Simulation summary

crystal & symmetry & case & theory & remark & result & experiment \\
\hline
famatinite-type In₃GaAs₄ & - & uniaxial [001] strain of +1.5% & CAM-B3LYP & - & theoretical smallest direct gap 2.485 eV & unstrained In0.75Ga0.25As (alloy, F-43m): band gap 0.57 eV (12 K, band-to-band photoluminescence peak) \\
Sr4Ca4Mg3Ag & P1 & at 4 GPa & r2SCAN meta-GGA & doubtful: the cells may differ in a second way, such as a distortion that only some of them made, so their differences needn't come from the stated change & volume 32.8 Å³ per atom & - \\
Ba1 Cd1 Ga2 Mg1 & F222 & - & PET-OMat-S (machine-learned potential) & - & shear modulus (Hill average) 22.72 GPa; Young's modulus (Hill average) 56.67 GPa; Poisson's ratio (Hill average) 0.247; longitudinal speed of sound in a polycrystal 3.577 km/s; transverse speed of sound in a polycrystal 2.073 km/s; elastic Debye temperature 231.3 K & - \\
Ba1 Mg3 O6 Sr2 & C2 & applied [100]–[010] shear of +4.5% & r2SCAN+D3(BJ)-ATM+SOC & - & mean electron mass 0.43 electron masses & - \\
Ar & P63/mmc & at 8 GPa & B3PW91 & - & theoretical band gap 11.60 eV & Ar (solid, Fm-3m) at ambient pressure: band gap 13.85 eV (exciton series limit, solidified gas, electron energy loss) \\
Ga2 Mg2 S5 & P3̄m1 & (0001) plane strained biaxially by +1% & DFT-LDA & - & theoretical smallest direct gap 1.051 eV & - \\
Mg2Pb3GeSn2S8 & C2/m & on the lattice of Mg2Pb3GeSn2Se8 & HSE06 hybrid DFT & - & theoretical band gap 0.89 eV & - \\
zinc-blende BeTe & - & - & DFT (PBEsol) & - & volume 22.0 Å³ per atom & - \\